First-principles data

We ran SevenNet-0 (machine-learned potential) on hcp Sc and found that its average volume per atom is 24.6 Å³ per atom. Measurements on it find a volume of 24.97 Å³/atom (diffraction). We ran r²SCAN on LaYO3 (C2/m) ((001)-plane biaxial strain: -2%) and found that its average volume per atom is 14.6 Å³ per atom. When SrTi2GeO6 (P4/mmm) (at p = 6 GPa) is calculated with GGA-PBEsol, the average volume per atom is 11.2 Å³ per atom. We ran GGA-PBEsol on MgB2C2 (Pnnm) and found that its average volume per atom is 9.2 Å³ per atom. When zinc-blende Si0.5Ge0.5 ((001)-plane biaxial strain: -0.8%) is calculated with PET-MAD-S 1.6 (machine-learned potential), the average volume per atom is 21.2 Å³ per atom. When Cu2NiPbS4 (I-4) (uniaxial strain ∥ [001]: +0.8%) is calculated with revTPSS, the average volume per atom is 19.7 Å³ per atom. When NbRuB (P-62m) is calculated with GGA-PBE, the average volume per atom is 12.3 Å³ per atom. We ran PET-MAD-S 1.6 (machine-learned potential) on HfPtSi (Pnma) and found that its average volume per atom is 16.0 Å³ per atom. When it is measured, the volume is 15.91 Å³/atom (diffraction). We ran GGA-PBE on B4P2AsSb (Cm) and found that its average volume per atom is 13.9 Å³ per atom. We ran LDA on Mo2SSe2Te (P3m1) and found that its average volume per atom is 19.7 Å³ per atom. We ran PET-OMat-S (machine-learned potential) on WGeSi2O8 (C2/m) (+0.5% uniaxial strain along [010]) and found that its average volume per atom is 9.5 Å³ per atom. When InGaO3 (R32) is calculated with r2SCAN+SOC, the average volume per atom is 11.2 Å³ per atom. Experimentally, InGaO3 (P63/mmc) has a volume of 11.42 Å³/atom (diffraction). When InGa2Al2As5 (I-4m2) is calculated with PBE+D3(BJ), the average volume per atom is 23.9 Å³ per atom. We ran GGA-PBEsol on E-phase TiNiSi and found that its average volume per atom is 12.8 Å³ per atom. Experiment gives it a volume of 13.19 Å³/atom (diffraction). We ran GGA-PBEsol on NaLi2CuO2 (I4mm) ((001)-plane biaxial strain: -3%) and found that its average volume per atom is 11.1 Å³ per atom. We ran PET-OMat-S (machine-learned potential) on tetragonal PbTiO3 (remark: doubtful: it relaxed to a cell whose proportions differ from the given one's by over 8%) and found that its average volume per atom is 14.0 Å³ per atom. Measurements on it find a volume of 12.63 Å³/atom (diffraction). We ran CHGNet 0.3.0 (machine-learned potential) on antifluorite Mg2Sn (at p = 2 GPa) and found that its average volume per atom is 25.3 Å³ per atom. Measurements on Mg2Sn (Fm-3m) at ambient pressure find a volume of 25.73 Å³/atom (diffraction). We ran rev-vdW-DF2 on PbSi2S (Cm) (at p = 3 GPa) and found that its average volume per atom is 21.0 Å³ per atom. When PdCo5 (P-6m2) is calculated with SevenNet-l3i5 (machine-learned potential), the average volume per atom is 11.8 Å³ per atom. We ran PBE+D3(BJ) on TiMoS4 (P-6m2) ((0001)-plane biaxial strain: +3%) and found that its average volume per atom is 18.6 Å³ per atom. We ran GFN1-xTB (tight binding) on ordered Si0.5Ge0.25Sn0.25 (P-4m2) and found that its average volume per atom is 24.9 Å³ per atom. We ran EAM (force field) on Ti2AgCu (P4mm) (remark: doubtful: it relaxed to a cell whose proportions differ from the given one's by over 8%) and found that its average volume per atom is 16.4 Å³ per atom. We ran PET-MAD-S 1.6 (machine-learned potential) on B1 AgCl (uniaxial strain ∥ [001]: +1.5%) and found that its average volume per atom is 21.6 Å³ per atom. In the lab, unstrained AgCl (Fm-3m) shows a volume of 21.33 Å³/atom (diffraction). We ran LDA on La3Si2 (P4/mbm) and found that its average volume per atom is 26.2 Å³ per atom. We ran PET-OMat-S (machine-learned potential) on Ru3SiGe4 (P3m1) (-2.25% biaxial strain in the (0001) plane) and found that its average volume per atom is 17.7 Å³ per atom. When GeSb2S4 (I-4m2) is calculated with GGA-PBE, the average volume per atom is 23.5 Å³ per atom. We ran GGA-PBE on CaMg2As2 (P-3m1) ((0001)-plane biaxial strain: +0.8%) and found that its average volume per atom is 24.0 Å³ per atom. In experiments on unstrained CaMg2As2 (P-3m1), the volume is 23.26 Å³/atom (diffraction). We ran GGA-PBEsol on CoAg2Al (P3m1) (uniaxial strain ∥ [11-20]: -0.75%) and found that its average volume per atom is 14.5 Å³ per atom. When BaCaTi2O6 (P4mm) is calculated with GGA-PBEsol, the average volume per atom is 12.1 Å³ per atom. When LuNiIn2Al2 (Cmcm) is calculated with GGA-PBE, the average volume per atom is 19.6 Å³ per atom. We ran GGA-PBE on B2 RbBr and found that its average volume per atom is 36.9 Å³ per atom. Measurements on RbBr (Fm-3m) find a volume of 40.65 Å³/atom (diffraction). When GaAs is calculated with LAK, the average volume per atom is 23.8 Å³ per atom. When GaAs (F-43m) is measured, the volume is 22.59 Å³/atom (diffraction).